First-principles data

According to OFR2, AlPSSe3 [P1] has an electron effective mass of 0.64 electron masses.

At the PBEsol+DMFT level, Ba2LaRuO6 [P-1] (remark: not the ground state) shows a largest lasting moment of a d shell in the paramagnet of 2.384 μB and a largest instantaneous moment of a d shell of 2.698 μB.

According to BEEF-vdW, Ba3Au2Zn2As4 [P-3m1, no. 164] (+1.5% axial strain in the [1-100] direction) has an energy relative to the unstrained cell of 1.195 meV/atom and a uniaxial stress, positive in tension of 1.021 GPa.

According to DFT-r2SCAN, LaBr2Cl [Cmcm, no. 63] has a formation energy of -2.54 eV per atom.

According to DFT (LDA), Zr2Nb2Cu [I4/mmm, no. 139] has a density of states within about 0.2 eV of the Fermi level of 1.142 states/eV per atom.

According to MACE-MPA-0 (machine-learned potential), La3AsP [C2/m, no. 12] has a transverse speed of sound in a polycrystal of 1.682 km/s and an elastic Debye temperature of 174.8 K.

According to BEEF-vdW, HfSnTe4 [C2/m, no. 12] has a formation energy of -0.42 eV per atom.

According to DFT-r2SCAN, BaMgCu2P2 [P-3m1, no. 164] ((11-20) in-plane biaxial strain of +1%) has a strain normal to the (11-20) plane of -0.525 %.

According to DFT-r2SCAN, ordered Si0.25Ge0.75 [R3m, no. 160] ((0001) in-plane biaxial strain of +1.5%) has a calculated smallest direct gap of 0.414 eV.

At the DFT-HSE06 level, Hg2ZnSeTe2 [Imm2] shows a volume of 31.0 Å³ per atom.

At the MACE-MPA-0 (machine-learned potential) level, Sr3Sc2O7 [I4/mmm, no. 139] shows a formation energy of -2.92 eV per atom.

According to r2SCAN+D3(BJ)-ATM, ordered BaZn1.5Cd0.5O3 [C2, no. 5] has a static dielectric constant of 25.9.

At the PET-OMat-S (machine-learned potential) level, WRu3N4 [P3m1] shows a lowest optical phonon at the zone centre (negative if imaginary) of 80.39 cm⁻¹.

At the DFT-r2SCAN level, Mg2Pt3Si [R-3m, no. 166] shows a calculated band gap of 0.00 eV.

At the MACE-MPA-0 (machine-learned potential) level, Rh2CoAl4 [R-3m, no. 166] shows an elastic constant C44 of 66.40 GPa, a Poisson's ratio (Hill average) of 0.284, a longitudinal speed of sound in a polycrystal of 6.489 km/s, a transverse speed of sound in a polycrystal of 3.563 km/s and an elastic Debye temperature of 485.6 K.

According to DFT (LDA), MgTiAuZn [F-43m, no. 216] (lattice fixed to that of MgZrAuZn) (remark: without LO-TO splitting) has a highest zone-center phonon of 248 cm⁻¹.

At the DFT-HSE06 level, BaCa2S3 [P-3m1, no. 164] shows an electron effective mass of 0.43 electron masses.

At the WC level, CaAg2Te2 [P-3m1] shows an electron effective mass of 0.11 electron masses.

According to DFT-PBEsol, wurtzite GaN (+1.2% axial strain in the [1-100] direction) has a volume of 11.4 Å³ per atom. In the lab, unstrained GaN (P63mc) shows a volume of 11.52 Å³/atom (diffraction).

At the DFT-r2SCAN level, Bi2SnO5 [Cmc21, no. 36] shows a volume of 15.9 Å³ per atom.

According to PET-MAD-S 1.6 (machine-learned potential), Al6PAs5 [P-4m2, no. 115] has a bulk modulus of 70 GPa.

According to SevenNet-0+D3(BJ) (machine-learned potential), Ca3AlO4F [I4/mcm, no. 140] has an elastic constant C44 of 66.28 GPa, a Poisson's ratio (Hill average) of 0.247, a longitudinal speed of sound in a polycrystal of 7.369 km/s, a transverse speed of sound in a polycrystal of 4.270 km/s and an elastic Debye temperature of 614.3 K.

According to DFT-r2SCAN, BaAg2TiF8 [P2/m, no. 10] has a calculated smallest direct gap of 2.267 eV.

According to HSEsol+SOC, Zr2Mo3Cr [R-3m, no. 166] has a volume of 16.9 Å³ per atom.

According to GAM, Co2AlSi [P4/mmm, no. 123] has a volume of 10.8 Å³ per atom.

At the PBEsol+D3(BJ) level, Ga2Se3 [I41md] (+1.2% biaxial strain in the (001) plane) shows a calculated smallest direct gap of 1.737 eV. When unstrained Ga2Se3 (α, sphalerite, F-43m) is measured, the smallest direct gap is 2.1 eV.

At the r2SCAN+D3(BJ) level, Au2MgSiO4 [C2/m, no. 12] (remark: doubtful) shows a mean electronic relative permittivity of 7.908 and a long-wavelength refractive index (mean over directions) of 2.812.

At the DFT-PBEsol level, CoSnCl5F [P1, no. 1] shows a calculated band gap of 0.15 eV.

At the DFT-r2SCAN level, Be3Zn2SeTe4 [R3m, no. 160] (-0.75% axial strain in the [11-20] direction) shows a lowest optical phonon at the zone centre (negative if imaginary) of 38.72 cm⁻¹.

According to DFT-r2SCAN, TaNb2Mo5 [I4/mmm, no. 139] has a phonon-limited resistivity at 300 K of 4.7 μΩ cm.

At the HISS level, CuHg2GaS4 [I-4, no. 82] shows a volume of 21.8 Å³ per atom.

According to DFT-HSE06, ordered AlAs0.25Sb0.75 [I-42m, no. 121] has a volume of 27.6 Å³ per atom.